Task: estimate the DFT (PBE) result for a 2D sheet of Mo3Se2S4 (remark: doubtful: the cell and its end members may not have kept one structure).
Answer: alloy formation energy referenced to the corresponding MoSe2 and MoS2 sheets -2.367 meV atom⁻¹

Task: estimate the PBE0@PBE result for the (11-20) surface of CdZnS2 (R3m) (6.0 Å film).
Answer: theoretical minimum direct energy gap 3.731 eV

Q: What does DFT-LDA give for the (001) surface of BiPO4 (bismuth phosphate) (No. 63) (10.8 Å film)?
A: The surface energy per unit area is 0.49 J m-2.

Q: What does DFT (PBEsol) give for ordered Ge0.5SiSn0.5C (No. 156)?
A: The DOS within ~0.4 eV of EF is 0.128 states/eV per atom.

Task: estimate the DFT (PBE) result for the (10-10) wurtzite copper(I) chloride surface (13.2 Å film) (remark: doubtful: the cells may differ in a second way, such as a distortion that only some of them made, so their differences needn't come from the stated change).
Answer: E_vac − E_CBM 4.25 eV

Task: estimate the TPSS result for In5P3As2 (I-4m2) (remark: doubtful: the gap is so narrow that the bands may be crossed or inverted).
Answer: theoretical bandgap energy 0.13 eV
Experiment gives In5P3As2 (alloy, F-43m) a band gap of 0.93 eV (film, 4 K, photoluminescence).

Task: estimate the r2SCAN meta-GGA result for Ru2CuAl6 (No. 12).
Answer: DOS within ~0.2 eV of EF 0.191 states/eV per atom

Task: estimate the DFT (PBEsol) result for Ti2BC (No. 11).
Answer: min. internuclear distance 1.792 Å

Task: estimate the DFT (PBE) result for a P atom occupying a Sb lattice site (next to 2 Fe, 1 Os and 3 Sb) in OsFeSb3As (No. 6) (16.7% P).
Answer: DOS within ~0.4 eV of EF 0.410 states/eV per atom

Q: What does PBE+D3 give for an Ag atom occupying an Au lattice site (2-fold site) in Au2P3 (No. 12) (1 in 12) (remark: doubtful: it includes the strain energy of another functional's geometry)?
A: The substitutional energy is 0.28 eV.

Q: What does DFT (PBE) give for a neutral H interstitial in GeC7 (No. 215) (64-atom cell, Ge-rich)?
A: The formation energy E_f is 2.18 eV.

Task: estimate the r²SCAN+D3(BJ)-ATM result for a neutral Se vacancy defect in ordered In0.25Ga0.75Se0.25S0.75 (No. 156) (32-atom cell, from the pure elements).
Answer: formation energy E_f 3.03 eV

Q: What does DFT (PBEsol) give for the (11-20) WC-type niobium nitride surface (4.4 Å film)?
A: The ⟨dNN⟩ is 2.099 Å, the extent of the slab's atomic coordinates along the surface normal is 2.756 Å and the min. internuclear distance is 2.055 Å.

Task: estimate the DFT (PBEsol) result for the (010) ordered Zr0.5Ti0.5O2 surface (No. 7) (14.9 Å film).
Answer: theoretical minimum direct energy gap 3.021 eV
Experiment gives bulk Zr0.5Ti0.5O2 (alloy, Pbcn) a band gap of 3.65 eV (diffuse reflectance at room temperature).

Task: estimate the PBE0@PBE result for ordered InAl0.5Ga0.5S3 (No. 1).
Answer: theoretical bandgap energy 3.27 eV

Q: What does DFT (PBE) give for Cd2ZnTe3 (P3m1)?
A: The E_form is -0.44 eV atom⁻¹.